[PET-OMat-S (machine-learned potential)] triclinic Al2HgSeTe3 (P1): mean atomic volume = 32.1 Å³ per atom
[DFT-r2SCAN] fluorite-type Sn2Pt (Fm-3m): mean atomic volume = 22.7 Å³ per atom; vs expt.: volume 22.25 Å³/atom (diffraction)
[AM05] rhombohedral BeK2GeCl6 (R3): mean atomic volume = 33.4 Å³ per atom
[r2SCAN+D3(BJ)] anti-ThCr2Si2-type BiLa2O2: mean atomic volume = 23.3 Å³ per atom
[OFR2] HfSiC2 (P3m1), +0.5% uniaxial strain along [0001]: mean atomic volume = 13.1 Å³ per atom
[DFT-PBEsol] tetragonal AlGaBeTe4 (I-4), -0.8% (001) biaxial strain: mean atomic volume = 27.7 Å³ per atom
[rVV10] 1T-VSe2 (P-3m1): mean atomic volume = 20.8 Å³ per atom
[PET-OMat-S+D3(BJ) (machine-learned potential)] In2Al2P3As (R3m), +1% uniaxial strain along [0001]: mean atomic volume = 23.5 Å³ per atom